Calculated properties

| Compound | Space group | System | Theory | Volume [Å³ per atom] | lab value |
|---|---|---|---|---|---|
| monoclinic TiSi₂O₆ | C2 | - | MACE-MPA-0 (machine-learned potential) | 15.2 | - |
| orthorhombic Fe₂PtPd₃Ni₂ | Pmm2 | +1.6% equibiaxial strain in (001) | EAM (force field) | 13.2 | - |
| trigonal SrAl₂Si₂ | P3̄m1 | under uniaxial strain of -1% in the [0001] direction | DFT (PBE) | 22.7 | - |
| monoclinic Ge₅SiN₈ | Pm | - | DFT (PBEsol) | 12.0 | - |
| rhombohedral Ga₄Al₃SbAs₆ | R3m | external pressure of 1.5 GPa | GFN1-xTB (tight binding) | 23.1 | - |
| rhombohedral MoSn₃S₈ | R3̄m | - | DFT (r2SCAN) | 23.3 | - |
| orthorhombic SnSrHf₂O₆ | Amm2 | - | DFT (r2SCAN) | 14.2 | - |
| trigonal Ge₂SbAlTe₅ | P3m1 | - | DFT-LDA | 26.6 | - |
| monoclinic SnGeO₃ | C2/m | -1.5% equibiaxial strain in (001) | vdW-DF-cx | 13.4 | - |
| BiGaTe2H2 | Pmm2 | - | PET-MAD-S 1.6 (machine-learned potential) | 22.7 | - |
| atokite (Pd₃Sn) | - | - | MS2 | 15.7 | volume 15.71 Å³/atom (diffraction) |
| monoclinic SrTiGeO₅ | P2₁/c | - | DFT (PBEsol) | 12.7 | volume 12.75 Å³/atom (diffraction) |
| orthorhombic Ag₂NiSn | Pmm2 | - | SevenNet-0 (machine-learned potential) | 17.4 | - |
| orthorhombic chromium tetraboride | Pnnm | - | revTPSS | 7.2 | CrB4 (Immm): volume 7.48 Å³/atom (293 K, diffraction) |
| tetragonal Th₂N₂Se | I4/mmm | - | DFT (PBEsol) | 19.8 | - |
| monoclinic MgHgTe₁₀ | C2/m | - | DFT (PBEsol) | 31.7 | - |